DFT results

[PBE0@PBE] rock-salt cadmium sulphide: calculated energy gap = 1.8 eV; vs experiment: CdS (P63mc): band gap = 2.42 eV
[DFT-PBE] ZnAl2O4 spinel (Fd-3m): calculated energy gap = 4.1 eV
[GW (G0W0@PBE)] rock-salt calcium selenide (Fm-3m), -1.2% biaxial strain in the (001) plane: calculated energy gap = 3.5 eV; vs experiment: unstrained CaSe (NaCl structure, Fm-3m): band gap = 3.85 eV (2 K, indirect, X-Gamma)
[DFT-HSE06] rhombohedral BTO (R3m), +1.5% biaxial strain in the (0001) plane: calculated energy gap = 3.8 eV; vs experiment: BaTiO3 (P4mm): band gap = 3.1 eV (undoped, approximate)
[LDA+SOC] zinc-blende BP (F-43m): calculated energy gap = 1.1 eV; vs experiment: band gap = 2.02 eV (zinc blende, single crystal, 298 K, indirect, photo-emf at Au contact)
[DFT-r2SCAN] fluorite CdF2 (Fm-3m), +2.4% biaxial strain in the (001) plane, other dimensions held: calculated energy gap = 3.5 eV; vs experiment: unstrained CdF2 (cubic fluorite, Fm-3m): band gap = 8.0 eV
[DFT (LDA)] ordered Mg0.5Zn0.5O (R-3m), +1.6% uniaxial strain along [1-100], other dimensions held: calculated energy gap = 2.8 eV; vs experiment: Mg0.5Zn0.5O (alloy, P63mc): band gap = 4.5 eV (film)
[HSE06@PBE] rock-salt barium sulfide, at 0.5 GPa: calculated energy gap = 3.0 eV; vs experiment: BaS (rock salt, Fm-3m) at ambient pressure: band gap = 3.78 eV (indirect)